Task: estimate the PBEsol+D3(BJ) result for a neutral Ca vacancy in CaC2 (space group I4/mmm) (48-atom cell, Ca-rich) (remark: doubtful: it includes the strain energy of another functional's geometry).
Answer: ΔE$_{f}$ 8.60 eV

Task: estimate the PET-OMat-S (machine-learned potential) result for Cu$_{5}$Zn$_{2}$ (space group R-3m) (remark: without LO-TO splitting).
Answer: highest optical phonon frequency at Γ 239 1/cm

Task: estimate the DFT (PBEsol) result for Ga$_{Ge}$ (6-fold site) in Sn$_{2}$Ge$_{3}$SiN$_{8}$ (space group Cm) (sublattice concentration 1/6).
Answer: a-axis length 10.34 Å, b-axis lattice constant 5.935 Å, cell length c 6.019 Å, average nearest-neighbor distance at the 6-coordinate dopant site 2.062 Å and lattice volume change on a per-atom basis 0.411 %

Q: What does DFT (PBEsol) give for Al2 Ga1 In1 P4 (010) (space group Cm, monoclinic) (6.0 Å thick film)?
A: The electron affinity (EA) is 4.92 eV.

Task: estimate the PW91 result for Ga substituting for Al (11-fold site) in Pt2Al3 (space group P-3m1) (1 in 18).
Answer: N(E) within ~0.4 eV of E$_{F}$ 0.192 states/eV per atom

Q: What does PBE0 give for V$_{C}$[0] (next to 3 Si and 1 Ti) in TiSiC$_{2}$ (space group P3m1) (32-atom supercell, -1.5% in-plane biaxial strain, (0001)-oriented in the ordered crystal's frame)?
A: The calculated widest band gap in the vicinity of the Fermi level is 0.644 eV and the calculated energy separation between the highest filled and lowest empty states is 0.000 eV.

Q: What does EAM (force field) give for nickel monoaluminide (space group R-3m)?
A: The mean atomic volume is 12.2 Å^3/atom.
Experimentally, NiAl (Pm-3m) has a volume of 11.96 Å³/atom (diffraction).

Task: estimate the DFT (r2SCAN) result for a (110) film of LaC2 (about 14 Å thick, with Y for the outermost La).
Answer: N(E) within ~0.2 eV of E$_{F}$ 0.308 states/eV per atom

Task: estimate the DFT (PBE) result for N$_{O}$ (site 1 of 3) in ditantalum pentoxide (space group Cmmm) (sublattice concentration 1/20).
Answer: calculated widest band gap in the vicinity of the Fermi level 0.991 eV and calculated energy separation between the highest filled and lowest empty states 0.744 eV
In the lab, Ta2O5 (phase not stated) shows a band gap of 4.0 eV (n-type).

Task: estimate the DFT (PBE) result for the (11-20) facet of BaNa$_{9}$ (space group P-6m2) (d$_{slab}$ = 3.9 Å).
Answer: avg. NN distance r$_{NN}$ 3.485 Å, distance between the top and bottom atomic planes of the slab 3.655 Å and minimum distance between any two atoms 3.388 Å

Q: What does DFT (PBEsol) give for C$_{F}$ in vanadium difluoride (space group P4$_{2}$/mnm) (+0.5% (001) epitaxial strain, dopant fraction 1/16)?
A: The ΔE$_{sub}$ is 4.57 eV.

Task: estimate the MACE-MPA-0 (machine-learned potential) result for V$_{Te}$[0] in a sheet of B$_{2}$S$_{2}$Te (35-site supercell, all Δμ = 0 relative to the elemental phases).
Answer: ΔE$_{f}$ 0.53 eV

Q: What does DFT (PBEsol) give for V$_{Nb}$[0] in Li$_{2}$TaNbO$_{6}$ (space group R-3) (40-site supercell)?
A: The total spin moment per cell is 5.001 μ_B and the max. atomic spin moment m$_{s}$ is 0.539 μ_B.

Q: What does DFT (PBEsol) give for MnFePtNi$_{9}$ (space group P4mm)?
A: The net magnetization is 1.03 μB per atom.

Task: estimate the DFT (PBEsol) result for MgAgAs-type TiPtGe.
Answer: a-axis length 5.920 Å
In experiments on it, a = 5.935 Å (powder, diffraction).

Q: What does DFT (LDA) give for Sb$_{8}$SeS$_{11}$ (space group Pm)?
A: The reciprocal of the direction-averaged inverse hole effective mass is 0.951 m_0.